Calculated properties

Rb$_4$PdPtCl$_8$ (I4/mmm); HSE06@PBE; calculated band gap: 3.1 eV
Li$_2$MgZrO$_4$ (100) surface (I-4m2), 8.4 Å thick layer; DFT-r2SCAN; mean nearest-neighbour distance: 2.042 Å; geometric slab thickness excluding atomic radii: 6.606 Å; separation of the closest pair of atoms: 1.984 Å
Ta$_2$NbN$_3$ (010) surface (Amm2), 8.8 Å thick layer; MACE-MPA-0 (machine-learned potential); surface energy σ: 2.6 J m⁻²
ordered Ga$_{0.5}$Al$_{0.5}$N (100) surface (Pmn2$_1$), 9.4 Å thick layer; PBE+D3; E$_{vac}$ − E$_{VBM}$: 5.8 eV
LiZnPTe$_3$Se (P1); DFT-PBEsol; calculated density: 4.738 g/cm3; mean nearest-neighbour distance: 2.417 Å; cell parameter a: 6.160 Å; b: 6.520 Å; unit-cell parameter c: 6.544 Å; mean nearest-neighbour (NN) distance of selenium for a coordination number of 3: 2.395 Å
HfZrSe$_3$Te (P3m1); r²SCAN+D3(BJ); cell parameter a: 3.815 Å; unit-cell parameter c: 12.68 Å
KLaTi$_2$O$_6$ (I-42m); SevenNet-l3i5 (machine-learned potential); formation enthalpy: -3.0 eV/atom
pyrophanite (MnTiO$_3$) (R-3); DFT-PBE (remark: not the ground state); calculated band gap: 0.8 eV
CdBe4S3Se2 (R3m), neutral Se-on-S antisite (site 1 of 3), 40-atom cell; DFT-PBEsol; calculated widest band gap in the vicinity of the Fermi level: 2.117 eV; calculated electronic gap between occupied and empty levels: 2.117 eV
TiO$_2$-II (010) surface (Pbcn), 5.6 Å thick layer; DFT-HSE06; calculated band gap: 4.2 eV [observed: TiO2 (Pbcn): band gap 3.18 eV (powder, nanostructure, valence-loss EELS and UV-VIS diffuse reflectance)]
Al; DFT (LDA); cell parameter a: 3.995 Å; calculated density: 2.810 g/cm3; mean nearest-neighbour distance: 2.825 Å; mean nearest-neighbour (NN) distance of aluminum for a coordination number of 12: 2.825 Å [observed: a = 4.049 Å (cubic), density 2.7 g/cm³ (cast)]
WMoSi4 (C2/m); DFT-PBEsol; density of states within about 0.2 eV of the Fermi energy: 0.087 states/eV per atom
HfWNi4, (100) film, about 8 Å thick ({001} on the underlying tetragonal axes), with Co for the outermost Ni; DFT-PBEsol; mean nearest-neighbour distance: 2.487 Å; distance between the outermost atomic planes: 6.338 Å; substituent–host NN distance in the slab: 2.410 Å
Sr$_2$HfO$_4$ (010) surface (Pbam), 10.3 Å thick layer; PBE0@PBE; calculated minimum direct band gap: 5.066 eV
Nb$_3$Te$_4$ (0001) surface (P6$_3$/m), 5.5 Å thick layer; DFT-PBE; density of states within about 0.2 eV of the Fermi energy: 0.597 states/eV per atom
B2 PtAl (Pm-3m), (110) surface, 19.7 Å film; DFT-PBE; work function: 4.8 eV
CdSnAs2 (R-3m), (11-20) surface, 6.0 Å film; DFT (LDA) (remark: doubtful: it includes the strain energy of another functional's geometry); surface energy σ: 0.8 J m⁻²
Ta$_3$B$_4$ (Immm); DFT-PBE; density of states within about 0.2 eV of the Fermi energy: 0.261 states/eV per atom
anti-CdI2-type Ta$_2$C; SCAN; density of states within about 0.4 eV of the Fermi energy: 0.232 states/eV per atom
KAg$_3$Se$_2$ (100) surface (C2/m), 7.5 Å thick layer; DFT-PBE; electron affinity χ: 3.6 eV
Hf$_4$TiSnSiGeO$_{16}$ (Pmmm); MACE-MPA-0 (machine-learned potential) (remark: doubtful: the cell and its end members may not have kept one structure); ΔE$_{mix}$ vs. Pmmm Hf$_4$Sn$_2$SiGeO$_{16}$ and Pmmm Hf$_4$Ti$_2$SiGeO$_{16}$: 11.79 meV atom⁻¹
Sn4Ge3 (C2/m), (110) surface, 8.0 Å film; DFT-PBEsol; surface energy σ: 0.5 J m⁻²
TiNiGe$_2$ (100) surface (Pmn2$_1$), 3.9 Å thick layer; MACE-MPA-0 (machine-learned potential); surface energy σ: 1.1 J m⁻²
SrSnS3 (Pnma), Pb substituting for Sn, 1 in 8; DFT-PBEsol; cell parameter a: 8.090 Å; b: 3.889 Å; unit-cell parameter c: 14.16 Å; mean dopant-site bond length (CN = 6): 2.692 Å; change in cell volume per atom: 0.586 %
NiPd3SiGe3 (Pm); DFT-PBEsol; calculated density: 8.723 g/cm3; mean nearest-neighbour distance: 2.417 Å; unit-cell parameter c: 12.15 Å; conventional unit cell angle β: 90.03 °; mean nearest-neighbour (NN) distance of palladium for a coordination number of 10: 2.685 Å; mean nearest-neighbour (NN) distance of nickel for a coordination number of 10: 2.614 Å
ordered Sn$_{0.125}$Si$_{0.375}$Ge$_{0.5}$ (P-43m); GFN1-xTB (tight binding); cell volume per atom: 24 Å³/atom
CsI, (110) slab, about 11 Å thick, with thallium in place of the outermost cesium; AM05; E$_{vac}$ − E$_{VBM}$: 5.6 eV
LuTiN$_2$ (P4/mmm); DFT-PBEsol; θ$_D$ from elastic constants: 642.3 K
SnGa$_4$Se$_7$ (Pc), neutral point defect V$_{Ga}$ (site 3 of 4), 24-atom supercell; DFT-PBEsol; average outward breathing displacement of the defect's nearest neighbours: -0.167 Å; largest displacement of a host atom: 1.399 Å
Ga$_3$NPAs (P3m1), point defect Se$_{As}$, site fraction 1/4; DFT-PBEsol; density of states within about 0.4 eV of the Fermi energy: 0.088 states/eV per atom
PbSnTe$_3$ (R3m); PET-OMAD-S (machine-learned potential); cell volume per atom: 31 Å³/atom
Hf$_3$InN$_4$ (Pm-3m), neutral point defect V$_{Hf}$, 64-atom host supercell, chemical potentials taken from the elemental phases; PET-MAD-S 1.6 (machine-learned potential); ΔE$_f$: 1.7 eV